Computed values

crystal; symmetry; case; functional; result; lab value
Zn₉Ge₈Ta₂O₃₀; R3̄; -; r2SCAN; bulk modulus B_0 185 GPa; -
Ta2Bi; P4/nmm; (001) surface, slab: large; RPBE; adsorption energy of atomic oxygen at the GGA-RPBE level 0.94 eV; -
YHfPt₆; R3̄m; -; r2SCAN; bulk modulus B_0 215 GPa; -
LaMgSn; Pnma; -; r2SCAN; "ρ_calc 5.50 g/cm^3; E_hull (compound itself excluded from the hull) 7 meV atom⁻¹; atomisation energy per atom 3.67 eV/atom; N(E_F) 0.44 per eV per atom"; -
Ba₅Ta₆O₁₈; P4/mmm; -; r2SCAN; computed energy gap 0.00 eV; -
Cs₂MgCl₄; Pnma; -; r²SCAN+rVV10; formation energy -2.32 eV/atom; -
Ag₂TaNiSe₄; P4̄2m; -; r2SCAN; mean atomic volume 27.1 Å³/atom; -
PtGe₂O₆; Pbcn; -; r2SCAN; net spin moment 0.00 μ_B/atom; -
TeS; P3121; -; HSE06; "computed smallest direct band-gap energy E_g,dir 1.46 eV; computed electronic band gap E_g with SOC included 1.19 eV"; -
Li₃NbO₄ (lithium orthoniobate); C2/m; -; r2SCAN; mean atomic volume 9.3 Å³/atom; Li3NbO4 (I23): volume = 9.36 Å³/atom (diffraction)
Ac2S3; Pnma; -; HSE06; "computed smallest direct band-gap energy E_g,dir 2.14 eV; computed electronic band gap E_g with SOC included 2.07 eV"; -
LuAlTeS₂; R3̄m; -; HSE06+D3; "computed smallest direct band-gap energy E_g,dir 2.66 eV; ρ_calc 5.13 g/cm^3"; -